Calculated properties

Within PET-OMat-S (machine-learned potential), ordered CoNiGe0.5Si0.5 (No. 187) is found to have a volume per atom of 11.3 Å3/atom.
Within SevenNet-0 (machine-learned potential), AlBa3BiCa3O2 (No. 115) is found to have a volume per atom of 28.7 Å3/atom.
Fe3Si (No. 221) was studied in r2SCAN, where its volume per atom equals 11.6 Å3/atom. When Fe3Si (Fm-3m) is measured, the volume is 11.34 Å³/atom (diffraction).
BiSe (F-43m) was studied in GFN1-xTB (tight binding), where its volume per atom equals 38.1 Å3/atom. In the lab, BiSe (Fm-3m) shows a volume of 26.87 Å³/atom (diffraction).
HfO7Pb3Zr (No. 107) was studied in PBE, where its volume per atom equals 15.6 Å3/atom.
Within LDA, O5V2 (No. 139) (at 1.5 GPa) is found to have a volume per atom of 14.8 Å3/atom. In experiments on O5V2 (Pmmn) at ambient pressure, the volume is 12.91 Å³/atom (diffraction).
Within r2SCAN, Ge3LaRh (No. 107) (+2% biaxial strain in the (001) plane) is found to have a volume per atom of 20.3 Å3/atom.
cubic perovskite CsGeI3 was studied in PET-OMat-S (machine-learned potential), where its volume per atom equals 43.5 Å3/atom. Measurements on CsGeI3 (R3m) find a volume of 42.79 Å³/atom (293 K, diffraction).
ordered In0.5Ga0.25Al0.25N (No. 8) (+0.75% uniaxial strain along [100]) was studied in PET-OMAD-S (machine-learned potential), where its volume per atom equals 13.1 Å3/atom.
AsSSe2Tl3 (No. 8) (+0.8% uniaxial strain along [001]) was studied in LDA, where its volume per atom equals 26.1 Å3/atom.
CGa4 (No. 215) was studied in LDA, where its volume per atom equals 15.3 Å3/atom.
CdHfP2 (No. 160) (at 1 GPa) was studied in PBE, where its volume per atom equals 25.4 Å3/atom.
GeO7SiY2 (No. 8) was studied in SevenNet-l3i5 (machine-learned potential), where its volume per atom equals 14.0 Å3/atom.
Nb (Im-3m) was studied in GFN1-xTB (tight binding), where its volume per atom equals 19.1 Å3/atom. When it is measured, the volume is 18.56 Å³/atom (diffraction).
Within rigid-ion Morse (force field), Ba3TiO5 (I4/mcm) (+0.5% biaxial strain in the (110) plane) is found to have a volume per atom of 18.1 Å3/atom.
MoSSe (No. 164) (+2.4% biaxial strain in the (0001) plane) was studied in PET-MAD-S 1.6+D3(BJ) (machine-learned potential), where its volume per atom equals 20.1 Å3/atom.